According to PBE, L12 Pt3In (Pm-3m, cubic) has a lowest optical phonon at the zone centre (negative if imaginary) of 93.91 cm⁻¹.
According to PBE, hcp iron ((10-10) in-plane biaxial strain of +1.5%) (remark: doubtful) has a lowest optical phonon at the zone centre (negative if imaginary) of 222.6 cm⁻¹.
At the MACE-MPA-0 (machine-learned potential) level, Pb3ZrTi2Se9 (P-3m1) shows a lowest optical phonon at the zone centre (negative if imaginary) of -87.03 cm⁻¹.
According to MACE-MPA-0 (machine-learned potential), MgZnO2 (P3m1) (+4.5% shear strain between [1-100] and [11-20]) has a lowest optical phonon at the zone centre (negative if imaginary) of 125.6 cm⁻¹.
According to optB88-vdW, WHfCN (P4/mmm) has a lowest optical phonon at the zone centre (negative if imaginary) of 93.50 cm⁻¹.
At the PET-OMat-S (machine-learned potential) level, Pb2TiFeO6 (P4/mmm, tetragonal) shows a lowest optical phonon at the zone centre (negative if imaginary) of -143.1 cm⁻¹.
At the r2SCAN level, rutile TiO2 (P42/mnm) (remark: doubtful) shows a lowest optical phonon at the zone centre (negative if imaginary) of 77.00 cm⁻¹.
At the PBEsol+D3(BJ) level, 2H-cuprous aluminate (P63/mmc, hexagonal) shows a lowest optical phonon at the zone centre (negative if imaginary) of 71.91 cm⁻¹ and a mean electronic relative permittivity of 5.798. In the lab, CuAlO2 (R-3m) shows an electronic permittivity of 5.1 (single crystal, in the basal plane, fit to refractive-index dispersion from interference fringes).
At the PBE level, TaVO5 (Pmn21, orthorhombic) ((010) in-plane biaxial strain of +1.6%) shows a lowest optical phonon at the zone centre (negative if imaginary) of 21.57 cm⁻¹.
According to MACE-MPA-0 (machine-learned potential), ZrGeSi2O8 (Imm2) has a lowest optical phonon at the zone centre (negative if imaginary) of -205.7 cm⁻¹.
At the r2SCAN level, CuCd (Pm-3m, cubic) ((001) plane strained biaxially by +1.5%, remaining dimensions unchanged) shows a lowest optical phonon at the zone centre (negative if imaginary) of 149.7 cm⁻¹.
At the PET-MAD-S 1.6 (machine-learned potential) level, ordered Hf0.75Ti0.25Se2 (C2/m, monoclinic) shows a lowest optical phonon at the zone centre (negative if imaginary) of 42.98 cm⁻¹.
According to SevenNet-l3i5 (machine-learned potential), SnGe13 (Cm, monoclinic) has a lowest optical phonon at the zone centre (negative if imaginary) of 52.33 cm⁻¹.
At the LDA level, In2AlAs2Sb (Imm2, orthorhombic) (uniaxial [001] strain of -1%) shows a lowest optical phonon at the zone centre (negative if imaginary) of 46.20 cm⁻¹.
According to MACE-MPA-0 (machine-learned potential), Cu2H2OS (Pm, monoclinic) ((001) in-plane biaxial strain of +0.8%) has a lowest optical phonon at the zone centre (negative if imaginary) of 84.27 cm⁻¹.
According to PBEsol, Ag2S (silver sulphide) (Cmcm, orthorhombic) ((001) plane strained biaxially by -1.5%, remaining dimensions unchanged) has a lowest optical phonon at the zone centre (negative if imaginary) of 34.72 cm⁻¹.
According to PBE, ordered Mg0.75Zn0.25O (Cmmm, orthorhombic) (under uniaxial strain of -2.4% in the [010] direction, other dimensions fixed) has a lowest optical phonon at the zone centre (negative if imaginary) of 148.2 cm⁻¹.
At the PBE+D3(BJ) level, CuInBr4 (P2/m, monoclinic) shows a lowest optical phonon at the zone centre (negative if imaginary) of 11.46 cm⁻¹.
According to MACE-MPA-0+D3(BJ) (machine-learned potential), PbZn2I6 (R3m) has a lowest optical phonon at the zone centre (negative if imaginary) of 15.48 cm⁻¹.
At the PBEsol level, Mg2SSe (P4/mmm) shows a lowest optical phonon at the zone centre (negative if imaginary) of 92.07 cm⁻¹.
According to PBE, epsilon-iron monosilicide ((111) in-plane biaxial strain of +2%) has a lowest optical phonon at the zone centre (negative if imaginary) of 202.4 cm⁻¹.
At the PBEsol level, WNi (P4/mmm, tetragonal) ((001) in-plane biaxial strain of +0.8%) shows a lowest optical phonon at the zone centre (negative if imaginary) of 173.4 cm⁻¹.
According to PBEsol, a sheet of GeI2 has a lowest optical phonon at the zone centre (negative if imaginary) of 85.24 cm⁻¹.
According to PET-OMat-S (machine-learned potential), CdHgSTe (P3m1, trigonal) has a lowest optical phonon at the zone centre (negative if imaginary) of 16.61 cm⁻¹.
At the GFN1-xTB (tight binding) level, WMoS2Se2 (P-6m2) (-1% biaxial strain in the (0001) plane) (remark: doubtful: it relaxed to a cell whose proportions differ from the given one's by over 8%) shows a lowest optical phonon at the zone centre (negative if imaginary) of 25.41 cm⁻¹.
According to CHGNet 0.3.0 (machine-learned potential), Te3MoO12 (Pmm2) has a lowest optical phonon at the zone centre (negative if imaginary) of -130.8 cm⁻¹.
According to LDA, K2SiF6 (potassium fluorosilicate) (Fm-3m, cubic) ((111) in-plane biaxial strain of -1%) has a lowest optical phonon at the zone centre (negative if imaginary) of 81.03 cm⁻¹, a mean electronic relative permittivity of 2.033, a long-wavelength refractive index (mean over directions) of 1.426 and a birefringence (extraordinary less ordinary index) of 0.000. Measurements on unstrained K2SiF6 (hieratite, Fm-3m) find a refractive index of 1.34 (at 589 nm).
At the PBEsol level, K2CdZnP2 (P-6m2) shows a lowest optical phonon at the zone centre (negative if imaginary) of 52.21 cm⁻¹.
At the PBEsol level, TiW (Pm-3m, cubic) (uniaxial [111] strain of -2.4%) shows a lowest optical phonon at the zone centre (negative if imaginary) of 255.0 cm⁻¹.
At the PET-MAD-S 1.6 (machine-learned potential) level, In2CS (R-3m, rhombohedral) shows a lowest optical phonon at the zone centre (negative if imaginary) of 74.80 cm⁻¹.
According to rev-vdW-DF2, Ge2SiC (P-6m2, hexagonal) (at 1 GPa) has a lowest optical phonon at the zone centre (negative if imaginary) of -203.1 cm⁻¹.
At the r2SCAN level, ZnGaAlSe4 (I-4, tetragonal) shows a lowest optical phonon at the zone centre (negative if imaginary) of 82.85 cm⁻¹, a mean electronic relative permittivity of 6.147, a long-wavelength refractive index (mean over directions) of 2.479 and a birefringence (extraordinary less ordinary index) of 0.031.